Cu₂Co₂AsSb [P4mm, #99], +0.75% uniaxial strain along [110] | DFT-PBE | mean transverse strain: -0.209 %
Mo₂Rh₃ [P3̄m1, #164], at 15 GPa | DFT-PBEsol | volume: 14 Å³/atom
VReSe₄ [P6̄m2, #187] | rev-vdW-DF2 | net magnetic moment: 0.2 μB/atom
Sr₂HfSnO₆ [P4/mmm, #123] | DFT-r2SCAN (remark: doubtful: it includes the strain energy of another functional's geometry) | formation energy: -3.1 eV/atom
hexagonal WO₃ [P6/mmm, #191] | DFT-PBE | calculated smallest direct gap: 1.138 eV; vs measured: WO3 (P21/c): smallest direct gap = 3.5 eV (direct optical gap, photoelectrochemical)
PbSnI₄ [R3̄m, #166] | r2SCAN+rVV10 | elastic constant C33: 19.37 GPa | elastic constant C44: 6.03 GPa | Poisson's ratio (Hill average): 0.287
BN [Fmm2, #42] | vdW-DF-cx (remark: without LO-TO splitting) | highest zone-center phonon frequency: 1388 cm-1; vs measured: BN (hexagonal, P63/mmc): highest zone-centre phonon = 1370 cm⁻¹ (Lorentz oscillator parameters from literature infrared data)
ScInGa2Se6 [R3] | DFT-PBEsol | hole mass (harmonic mean over directions): 0.656 m_e
MgZn₄S₅ [R3m, #160] | PBE+D3 | calculated band gap: 2.6 eV
InGaN₂ [P4̄m2, #115] | DFT-PBEsol | volume: 13 Å³/atom
PtPdSi₂ [Cc, #9] | DFT-r2SCAN | density of states within about 0.4 eV of the Fermi level: 0.243 states/eV per atom
portlandite CaH₂O₂ | GW (G₀W₀@LDA) | calculated smallest direct gap: 6.961 eV
CoNiB [Fmmm, #69] | DFT-PBEsol | longest distance from Ni to its first shell of neighbours: 2.646 Å
BiSbSeTe₂ [P1, #1] | r2SCAN+D3(BJ) | longest distance from Te to its first shell of neighbours: 3.186 Å
2H delafossite CuInO₂, +3% uniaxial strain along [0001] | DFT-HSE06 | calculated band gap: 1.5 eV
CdMnCl4, sheet, +1% uniaxial strain in its plane, at right angles to a shortest lattice vector | DFT-PBEsol | electron affinity: 4.4 eV